First-principles data

* orthorhombic Ti₃Pt₃GeSi₂ [Imm2]: r²SCAN volume 17.1 Å³/atom
* C10H14O4Pt [P-1], at 4 GPa: r²SCAN+D3(BJ) volume 7.7 Å³/atom; vs experiment: C10H14O4Pt (P-1) at ambient pressure: volume = 9.54 Å³/atom (200 K, diffraction)
* rhombohedral Al₇Sb₅As₂ [R3m], biaxially strained by +1% in the (0001) plane: r²SCAN volume 28.0 Å³/atom
* orthorhombic Ca₃Cu₂O₅ [Immm]: r²SCAN volume 12.2 Å³/atom
* hexagonal BaRh₃Cd₂ [P6/mmm]: r²SCAN+SOC volume 20.5 Å³/atom
* orthorhombic V₆MnCo [Cmmm], biaxially strained by -0.75% in the (010) plane: PET-OMat-S (machine-learned potential) volume 12.4 Å³/atom
* cubic ScCo₂Sn [Pm3̄m]: MACE-MPA-0 (machine-learned potential) volume 15.0 Å³/atom; vs experiment: ScCo2Sn (Fm-3m): volume = 14.81 Å³/atom (diffraction)
* hexagonal FeS [P6̄m2]: MS-PBEl (remark: not the ground state; doubtful) volume 15.2 Å³/atom; vs experiment: FeS (P-62c): volume = 15.10 Å³/atom (diffraction)
* orthorhombic NiCu₃Al₄ [Cmmm]: GGA-PBEsol volume 12.5 Å³/atom
* tetragonal LaScO [P4/nmm]: r²SCAN volume 25.4 Å³/atom
* AgAuNiSn [P3m1], at 5 GPa: GGA-PBEsol volume 16.3 Å³/atom
* triclinic MgAs₄O₈ [P1̄]: HSE (remark: doubtful: a label or description may not fit the structure that was computed) volume 15.4 Å³/atom
* tetragonal La₂NiSnO₆ [P4/mmm]: r²SCAN volume 12.8 Å³/atom
* triclinic C₁₂H₁₆Cl₂AuN₄O₂ [P1̄], biaxially strained by +1.6% in the (001) plane: rVV10 volume 10.2 Å³/atom
* Si2CGe [Pmc21], -1% biaxial strain in the (100) plane: GGA-PBEsol volume 14.7 Å³/atom
* hexagonal Y₃RhAgPdGa₃ [P6̄], -0.75% [112̄0] uniaxial strain: r²SCAN+D3(BJ) volume 19.5 Å³/atom
* Fe5Ir [Amm2]: PET-OMat-S (machine-learned potential) volume 11.3 Å³/atom
* SrCuSF [P4/nmm], -1.2% uniaxial strain along [001]: r²SCAN volume 16.7 Å³/atom; vs experiment: unstrained SrCuSF (P4/nmm): volume = 16.94 Å³/atom (diffraction)
* V4CdO10 [Amm2], -0.75% uniaxial strain along [001]: r²SCAN volume 14.6 Å³/atom
* tetragonal Sc₁₂AlSn₃ [P4/mmm]: MACE-MPA-0 (machine-learned potential) volume 23.0 Å³/atom
* monoclinic TiAu₂Ag₆ [C2/m]: GGA-PBEsol volume 16.6 Å³/atom
* MnNi2Bi [P4/mmm]: GGA-PBEsol (remark: doubtful: it relaxed to a cell whose proportions differ from the given one's by over 8%) volume 14.2 Å³/atom
* orthorhombic HfZrMo₆N₈ [Fmmm]: r²SCAN volume 10.7 Å³/atom
* trigonal VPt₄Si₅ [P3m1], biaxially strained by +0.8% in the (0001) plane: GGA-PBEsol volume 16.1 Å³/atom